Calculated properties

C$_{10}$H$_{10}$Cl$_2$CdN$_6$O$_2$ in P$\bar{1}$; HSE06+D3; ρ$_{calc}$: 2.113 g/cc; average nearest-neighbor distance: 1.277 angstrom; a-axis length: 3.756 angstrom; unit-cell parameter b: 6.482 angstrom; length of lattice vector c: 14.22 angstrom; average of the 6 shortest interatomic distances from the Cd site: 2.554 angstrom
Pd$_2$AuBi$_4$ in R$\bar{3}$m; r2SCAN meta-GGA; enthalpy of formation: -0.18 eV/atom
KBa$_2$O$_6$Br in R$\bar{3}$, on the lattice of KBa2O6I; r2SCAN meta-GGA; m$_e$*: 0.70 mₑ
zirconium monogermanide (ZrGe) in Pnma; SOGGA; enthalpy of formation: -0.95 eV/atom
NbFe2Ni5 in I4/mmm; DFT (PBEsol); ρ$_{calc}$: 9.071 g/cc; average nearest-neighbor distance: 2.510 angstrom; a-axis length: 5.021 angstrom; length of lattice vector c: 7.234 angstrom; average of the 12 shortest interatomic distances from the Nb site: 2.526 angstrom
Al$_3$N$_2$As in R32; rVV10; lowest optical phonon frequency at Γ (imaginary shown as negative): 16.12 1/cm
FeRu$_5$Si$_4$ in P4/mmm; r2SCAN meta-GGA (remark: not the ground state); net magnetic moment μ: 0.43 μB/atom
RbBrCl$_2$ in R$\bar{3}$m; DFT (PBEsol); total (electronic + ionic) dielectric constant: 9.8
Mn$_2$Pt$_3$Au$_3$ in Pmmm; HISS; density of states within about 0.2 eV of the Fermi energy: 0.209 states/eV per atom; spin polarization near E$_F$: 32.74 %; maximum local spin moment: 4.565 μB
Ag$_5$FCl$_4$ in I4/mmm, +1.2% biaxial strain in the (001) plane; GFN1-xTB (tight binding); atomic volume: 22.3 A^3/atom
Nb$_2$Co$_2$GeSi in Pmc2$_1$, at 16 GPa; r2SCAN meta-GGA; atomic volume: 12.7 A^3/atom
TiAg in Pm-3m; r2SCAN meta-GGA; atomic volume: 17.5 A^3/atom [observed: TiAg (P4/mmm): volume 17.17 Å³/atom (diffraction)]
Ba2MnP2O8 in C2/m, +0.8% biaxial strain in the (001) plane; DFT (PBEsol); m$_e$*: 1.85 mₑ
La$_9$Mn$_2$Sn$_3$ in P$\bar{3}$m1; DFT (PBEsol); density of states within about 0.4 eV of the Fermi energy: 0.762 states/eV per atom
infinite-layer nickelate GdNiO$_2$, at 4 GPa; HSEsol; net magnetic moment μ: 1.99 μB/atom
Au8In3Sn in R3m; DFT (PBEsol); calculated E$_{gap}$: 0.00 eV